{"compound": "ordered InP0.5As0.5", "space_group": "P3m1", "system": "(0001) in-plane biaxial strain of +2%", "method": "TPSS", "remark": "doubtful: the gap is so narrow that the bands may be crossed or inverted", "calculated direct band gap [eV]": 0.104}
{"compound": "Ge1 O2 Pb1", "space_group": "Cmc2_1", "method": "DFT (PBEsol)", "remark": "doubtful", "lattice constant c [Å]": 10.68}
{"compound": "ordered Nb0.5Ta0.5C", "space_group": "P4/mmm", "method": "DFT (PBE)", "bulk modulus [GPa]": 316}
{"compound": "vanadium ditelluride", "system": "2D slab, +2% in-plane biaxial strain", "method": "DFT (PBEsol)", "vacuum work function [eV]": 4.67}
{"compound": "molybdenum diselenide", "system": "2D slab, lattice parameters set to MoS2 values", "method": "DFT (PBE)", "E_vac − E_VBM [eV]": 5.14}
{"compound": "B6P3AsSb2", "space_group": "Pm", "method": "DFT (PBEsol)", "calculated density [g/cm³]": 4.746, "avg. NN distance r_NN [Å]": 2.013, "a-axis length [Å]": 5.900, "lattice parameter b [Å]": 3.395, "lattice constant c [Å]": 8.317, "lattice angle β of the conventional cell [°]": 90.01}
{"compound": "C2 Ta3", "space_group": "R3m", "method": "PET-OMAD-S (machine-learned potential)", "bulk modulus [GPa]": 248}
{"compound": "MnSnO3", "space_group": "R3c", "method": "DFT (PBE)", "remark": "not the ground state; doubtful", "mean density of states in a window of roughly ±0.4 eV centred on E_F [states/eV per atom]": 0.097, "spin polarisation of the electronic states near the Fermi level [%]": 71.53}
{"compound": "WMoTe4", "system": "sheet, +2% uniaxial strain along a shortest lattice vector, other dimensions held", "method": "DFT (PBE)", "vacuum work function [eV]": 4.53}
{"compound": "C1 N3 Zr4", "space_group": "Cmmm", "system": "uniaxially strained by -1% along [001]", "method": "PET-OMAD-S (machine-learned potential)", "cell volume per atom [A^3/atom]": 12.0}
{"compound": "cinnabar-type cadmium telluride", "method": "MACE-MPA-0+D3(BJ) (machine-learned potential)", "bulk modulus [GPa]": 48, "lab value": "CdTe (zincblende, F-43m): bulk modulus 42 GPa (powder, high-pressure XRD)"}
{"compound": "cubic lanthanum aluminate", "space_group": "Pm-3m", "system": "(001) in-plane biaxial strain of -0.75%", "method": "GW (G0W0@PBE)", "calculated E_gap [eV]": 4.65, "lab value": "unstrained LaAlO3 (perovskite): band gap 5.6 eV (d-state bandgap)"}
{"compound": "Al3 As2 Sb1", "space_group": "I-4m2", "system": "+2% (001) biaxial strain, out-of-plane dimension fixed", "method": "r2SCAN meta-GGA", "lowest q = 0 optical phonon frequency ν_opt (minus sign if imaginary) [1/cm]": 81.36, "relative permittivity ε_r (electronic contribution, averaged over directions)": 9.256, "n_avg (long-wavelength limit, mean over directions)": 3.042}
{"compound": "Y3Si6N11", "space_group": "P4bm", "method": "DFT (PBEsol)", "formation energy per atom [eV per atom]": -1.48}
{"compound": "Pb3 Y1", "space_group": "Pm-3m", "method": "r2SCAN meta-GGA", "remark": "doubtful", "average v_F [10⁵ m/s]": 6.387}
{"compound": "TiCoGe2", "space_group": "Pmn21", "method": "PET-OMat-S (machine-learned potential)", "bulk modulus [GPa]": 133}
{"compound": "Ta3NbC4", "space_group": "C2/m", "system": "+0.8% uniaxial strain along [010]", "method": "r2SCAN meta-GGA", "mean density of states in a window of roughly ±0.2 eV centred on E_F [states/eV per atom]": 0.328, "E_strain [meV atom⁻¹]": 1.108, "σ_uniaxial (tensile > 0) [GPa]": 4.127}
{"compound": "CuAu-ordered Ga0.5Al0.5N", "space_group": "P-4m2", "system": "(110) in-plane biaxial strain of +1.5%", "method": "DFT (PBEsol)", "a-axis length [Å]": 3.140, "lattice constant c [Å]": 4.489, "calculated density [g/cm³]": 4.683, "avg. NN distance r_NN [Å]": 1.917, "minimum first-shell coordination distance d_min of N [Å]": 1.904, "maximum distance from N to its first-shell neighbors [Å]": 1.956}
{"compound": "titanium orthosilicate", "space_group": "Cmmm", "system": "(001) in-plane biaxial strain of -0.5%", "method": "DFT (PBE)", "m_e* [m_0]": 0.84}
{"compound": "Rb3Fe2ZnF9", "space_group": "P63/mmc", "method": "PBE+U", "a-axis length [Å]": 6.092, "lattice constant c [Å]": 14.62}
{"compound": "Al2 Ca1 O6 Ti1", "space_group": "I-42m", "system": "lattice parameters set to SrAl2TiO6 values", "method": "RPBE", "calculated E_gap [eV]": 1.28}
{"compound": "ordered TiSi0.5Ge0.5", "space_group": "Pmmm", "system": "(001) in-plane biaxial strain of -0.5%", "method": "DFT (PBEsol)", "maximum distance from Si to its first-shell neighbors [Å]": 2.886, "strain along the (001) plane normal [%]": 0.775}
{"compound": "InAlP2", "space_group": "P3m1", "system": "+1% biaxial strain in the (0001) plane", "method": "GW (G0W0@PBE)", "calculated E_gap [eV]": 1.87, "lab value": "Al0.5In0.5P (alloy, F-43m): smallest direct gap 2.61 eV (film, 6e+17 carriers per cm³, p-type cladding layer in laser structure, photoreflectance)"}
{"compound": "Al2 Ba1 Hf1 O6", "space_group": "R32", "system": "pressure: 3 GPa", "method": "DFT (PBEsol)", "m_e* [m_0]": 0.52}
{"compound": "SnGe6Si3", "space_group": "Cm", "method": "HSE06@PBE", "calculated direct band gap [eV]": 1.019}
{"compound": "Hg4 Mg2 Se3 Te3", "space_group": "P3m1", "method": "MACE-MPA-0+D3(BJ) (machine-learned potential)", "bulk modulus [GPa]": 41}
{"compound": "hcp zinc", "space_group": "P6_3/mmc", "method": "vdW-DF", "mean density of states in a window of roughly ±0.2 eV centred on E_F [states/eV per atom]": 0.203, "average v_F [10⁵ m/s]": 13.39}
{"compound": "Al1 Ga2 In1 O6", "space_group": "R3", "method": "revTPSS", "remark": "doubtful: it includes the strain energy of another functional's geometry", "formation energy per atom [eV per atom]": -2.09}
{"compound": "ordered Zn0.75Hg0.25Te", "space_group": "P6_3mc", "method": "HSE06@PBE", "calculated direct band gap [eV]": 1.585}
{"compound": "HfSnO4", "space_group": "Cmmm", "system": "-1% biaxial strain in the (001) plane", "method": "DFT (PBE)", "E_strain [meV atom⁻¹]": 2.851, "average of the two in-plane principal stresses (tension taken as positive) [GPa]": -3.382}
{"compound": "Mo2 Nb1 S8 Ta1", "space_group": "Imm2", "system": "+2% (010) biaxial strain, out-of-plane dimension fixed", "method": "PBE+D3(BJ)", "remark": "doubtful", "mean density of states in a window of roughly ±0.4 eV centred on E_F [states/eV per atom]": 0.349}
{"compound": "Ag3 In1 Ni2", "space_group": "P-6m2", "system": "(0001) in-plane biaxial strain of +2%", "method": "rSCAN", "mean density of states in a window of roughly ±0.2 eV centred on E_F [states/eV per atom]": 0.584}